compound	space group	case	method	remark	result	measured
monoclinic SnCaBa2S4	P2/m, no. 10	-	HSE06	-	calculated bandgap 2.22 eV	-
monoclinic AlB3N3As	Cm, no. 8	keeping the AlB3N3P lattice	HSE06	doubtful	calculated minimum direct energy gap 0.857 eV	-
Ti2WPd3Ge3	Amm2	-	PBEsol	-	formation energy -0.50 eV per atom	-
cubic SnPt7	Fm-3m, no. 225	-	PBEsol	-	density of electronic states g(E) within roughly 0.2 eV on either side of the Fermi level 1.096 states/eV per atom; Voigt–Reuss–Hill shear modulus 59.27 GPa; isotropic Young's modulus in the Voigt–Reuss–Hill (VRH) scheme 165.1 GPa; elastic tensor component C11 321.6 GPa; elastic tensor component C12 224.5 GPa; elastic tensor component C44 67.74 GPa	-
trigonal ZrTi2Sr3O9	P-3m1, no. 164	biaxially strained by +2.4% in the (0001) plane, cell otherwise fixed	r2SCAN+D3(BJ)-ATM	-	calculated bandgap 2.44 eV	-
orthorhombic CdSr2Sb2	Cmc21, no. 36	-	HSE06	-	calculated minimum direct energy gap 1.274 eV	-
tetragonal Li4Cs2Br5Cl	I-42m, no. 121	-	r2SCAN	-	average volume per atom 29.2 Å3/atom	-
cubic TaLi3S4	P-43m, no. 215	-	SOGGA	-	average volume per atom 27.0 Å3/atom	-
orthorhombic Ga5P3Se3	Pmm2, no. 25	-	r2SCAN	-	average volume per atom 22.4 Å3/atom	-
cubic Cu7Si	Fm-3m, no. 225	+1% uniaxial strain parallel to [110]	LDA	-	average volume per atom 11.0 Å3/atom	-
monoclinic AlGa2InN2As2	Cm, no. 8	-	SevenNet-0 (machine-learned potential)	doubtful: it relaxed to a cell whose proportions differ from the given one's by over 8%; without LO-TO splitting	ω_max(Γ) 578 1/cm	-
rhombohedral MoKCl6	R-3, no. 148	-	r2SCAN	-	formation energy -1.34 eV per atom	-
cubic IrTiGe	F-43m, no. 216	-	LDA	-	density of electronic states g(E) within roughly 0.2 eV on either side of the Fermi level 1.489 states/eV per atom; average vF 2.266 10⁵ m/s	-
tetragonal PdIrNb2	P4/mmm, no. 123	-	r2SCAN	doubtful	bulk resistivity at room temperature 20.4 μΩ cm	-
rhombohedral FeLiF6	R-3, no. 148	shear strain of +1.8% between the [0001] and [11-20] directions	HSE06	-	net magnetization 0.38 μB per atom	-
tetragonal TiW3Si8	P4/mmm, no. 123	-	r2SCAN+SOC	-	average volume per atom 13.5 Å3/atom	-
cubic Co5Zr	F-43m, no. 216	-	r2SCAN+rVV10	-	density of electronic states g(E) within roughly 0.4 eV on either side of the Fermi level 1.030 states/eV per atom; spin polarization near the Fermi level -62.08 %; highest spin magnetic moment among all atomic sites 1.877 μB	-
orthorhombic Sn2MgSb2	Cmc21, no. 36	-	r2SCAN	-	density of electronic states g(E) within roughly 0.2 eV on either side of the Fermi level 0.170 states/eV per atom; Voigt–Reuss–Hill shear modulus 11.55 GPa; isotropic Young's modulus in the Voigt–Reuss–Hill (VRH) scheme 30.63 GPa; Poisson's ratio (Voigt–Reuss–Hill average) 0.326; longitudinal acoustic velocity (polycrystalline average) 2.796 km s⁻¹; speed of sound (shear waves, polycrystal) 1.420 km s⁻¹	-
tetragonal InNaRb2F6	I4/m, no. 87	+3.6% (110) biaxial strain	r2SCAN	-	average volume per atom 17.1 Å3/atom	-
triclinic In2ZnS2TeSe	P1, no. 1	-	r2SCAN	-	electron effective mass m* 0.17 mₑ	-
orthorhombic Cs2H2FCl3	Fmm2, no. 42	-1.2% uniaxial strain parallel to [100]	PBEsol	-	one-third of the trace of the high-frequency dielectric tensor 2.455; n∞ (orientational average) 1.567	-
trigonal TiW2Nb2C5	P3m1, no. 156	-	rSCAN	-	average volume per atom 10.9 Å3/atom	-
hexagonal InFe	P6/mmm, no. 191	-	PBEsol+DMFT	-	largest screened d-shell local moment in the paramagnetic phase 1.985 μB; instantaneous d-shell moment (maximum over sites) 2.423 μB	-
tetragonal PbTi2Zr2Sb	I4mm, no. 107	-	WC	-	average volume per atom 20.8 Å3/atom	-
monoclinic CsHSe	P21/m, no. 11	-	PBEsol	-	one-third of the trace of the high-frequency dielectric tensor 3.198; n∞ (orientational average) 1.788	-
cubic NbInSr2O6	Fm-3m, no. 225	-	PBEsol	-	average volume per atom 13.5 Å3/atom	NbInSr2O6 (P21/c): volume = 13.35 Å³/atom (diffraction)
trigonal Zn2STe	P3m1, no. 156	+2.4% (11-20) biaxial strain	HSE06	-	lowest zone-centre optic mode frequency (negative when imaginary) 30.14 1/cm	-
tetragonal In2AuPd	P4/mmm, no. 123	-	HSE06	-	density of electronic states g(E) within roughly 0.2 eV on either side of the Fermi level 0.211 states/eV per atom; average vF 12.29 10⁵ m/s	-
cubic SnHf3O8	P-43m, no. 215	-	HSE06	-	calculated minimum direct energy gap 5.821 eV	-
tetragonal Cd2MgS3	I-4m2, no. 119	+0.5% uniaxial strain parallel to [001]	r2SCAN	-	lowest zone-centre optic mode frequency (negative when imaginary) 51.97 1/cm; direction-averaged lattice contribution to the thermal conductivity at 300 K 9.846 W/(m·K); lattice thermal conductivity perpendicular to the c axis at 300 K 10.86 W/(m·K); Tr(κL)/3 at 300 K with zero isotopic mass variance 10.15 W/(m·K)	-
Nb3Si2	P4/mbm	-	optB88-vdW	-	calculated bandgap 0.00 eV	-
cubic AgPdHf2	Fm-3m, no. 225	-	r2SCAN	-	density of electronic states g(E) within roughly 0.2 eV on either side of the Fermi level 1.054 states/eV per atom; average vF 3.886 10⁵ m/s	-